Formula, Symmetry, Case, Functional, Remark, Result, expt.
Sr₂Ag₂C₁₂Se₃, P3, -, r2SCAN+rVV10, -, modulus of elasticity in shear 54.1 GPa; modulus of elasticity 136 GPa, -
Sr₂Ni₂O₃F₂, Fmmm, transition: Néel, r2SCAN fit to orders, -, Weiss temperature θ from a fit to spin-configuration energies -893 K; magnon bandwidth from energy mapping 287 meV; spin-wave speed c from a spin model fitted to the energies of magnetic orderings 97.7 km s⁻¹, -
KNa₄CuO₃, P4mm, -, HSE06 hybrid DFT, -, calculated direct gap E_g^dir 3.37 eV, -
Pb₂MgTeO₆, R3̄, -, DFT (PBE), -, mean atomic volume 13.3 Å³ per atom, Pb2MgTeO6 (Fm-3m): volume = 12.72 Å³/atom (diffraction)
Mg₂MnPBr₃, P3̄m1, -, r2SCAN+rVV10, -, mass density 3.79 g/cm3; decomposition energy ΔE_d (compound minus competing phases) 20 meV per atom; cohesive energy (E_coh) 3.47 eV atom⁻¹, -
LiWF₆, P1̄, -, r2SCAN+U, the magnetic order is undecided, net magnetization 0.12 μ_B/atom, -
V₂O₄F, Pmmn, -, r2SCAN meta-GGA, -, largest atom-resolved magnetic moment 0.35 Bohr magnetons; magnetization 0.00 T; unsigned degree of spin polarisation at E_F 0.0 %; energy of the lowest non-ferromagnetic order relative to the ferromagnetic state -5 meV per magnetic atom, -
Mn₂RuBr₇, C2/m, -, r2SCAN+U+rVV10, -, mass density 4.72 g/cm3; decomposition energy ΔE_d (compound minus competing phases) 31 meV per atom, -
YBO3, C2221, -, r2SCAN meta-GGA, -, mean atomic volume 9.7 Å³ per atom, YBO3 (Cmcm): volume = 10.89 Å³/atom (diffraction)
CaIr2Si2, I4/mmm, -, r2SCAN meta-GGA, -, mass density 9.58 g/cm3; decomposition energy ΔE_d (compound minus competing phases) -117 meV per atom; cohesive energy (E_coh) 6.16 eV atom⁻¹; electronic density of states at the Fermi level N(E_F) 0.25 per eV per atom, -
CuMnSeI, P3m1, -, Slack's formula on r2SCAN+rVV10's elastic constants, -, lattice thermal conductivity at 300 K from the Slack model 1.0 W/(m·K), -
FeCl2, P21/c, -, r2SCAN+rVV10, -, enthalpy of formation -1.15 eV atom⁻¹, "FeCl2 (R-3m): formation enthalpy = -341.8 kJ/mol (298 K, review of thermochemical data)"